Simulation summary

GeS in P3m1 by LDA => calculated smallest valence-to-conduction band gap at the same k-point 1.566 eV [observed: GeS (Pnma): smallest direct gap 1.6 eV (single crystal, room-temperature absorption)]
Fe2MgO3 in C2/m by r2SCAN (remark: not the ground state) => formation enthalpy -1.78 eV atom⁻¹
Fe4HfSi3 in P4/mmm, -1% biaxial strain in the (001) plane by MACE-MPA-0 (machine-learned potential) => lowest zone-center optical phonon frequency (negative if imaginary) 151.7 cm-1
Hg3STe3Zn in R3m by Stillinger-Weber (force field) (remark: without LO-TO splitting) => maximum zone-center phonon frequency (no LO-TO splitting) 382 cm-1
TiTa2Mo3 in Cmm2 by r2SCAN => electronic density of states near the Fermi level (within about 0.2 eV) 0.992 states/eV per atom, intraband plasma frequency ωp (isotropic average) 5.964 eV, orientation-averaged ρλ product 7.446 10⁻¹⁶ Ω m²
InZnZr in P63/mmc by r2SCAN (remark: doubtful) => Drude ħω_p (ab-plane component) 3.316 eV
ReRh2 in Immm by r²SCAN-L => average volume per atom 14.2 A^3/atom
CsN3 in R-3m by mBJ (remark: doubtful) => direction-averaged hole mass mh (harmonic mean) 3.561 m₀
wurtzite AlAs, -3.6% uniaxial strain along [0001] by HSE06 => calculated smallest valence-to-conduction band gap at the same k-point 2.041 eV [observed: unstrained AlAs (zincblende, F-43m): smallest direct gap 2.95 eV (300 K)]
Au3In2Ni in P-3m1 by HISS => lowest zone-center optical phonon frequency (negative if imaginary) 25.66 cm-1
3R-MoSe2 in R3m, -0.75% uniaxial strain along [11-20] by r²SCAN+D3(BJ) => average volume per atom 20.4 A^3/atom
BaCdSe2 in P63/mmc by HSE06 => lowest zone-center optical phonon frequency (negative if imaginary) 36.99 cm-1
zinc-blende CdS in F-43m by WC => calculated band-gap energy 0.93 eV [observed: band gap 2.42 eV (sphalerite, 298 K)]
CdF6Th in Fm-3m, on the lattice of CaThF6 by r2SCAN => calculated band-gap energy 6.25 eV
GaHfMgZn in Pmmm, +1.5% biaxial strain in the (010) plane by mBEEF => average volume per atom 17.5 A^3/atom
ordered ZnS0.75Se0.25 in Pmn21 by r2SCAN => formation enthalpy -0.95 eV atom⁻¹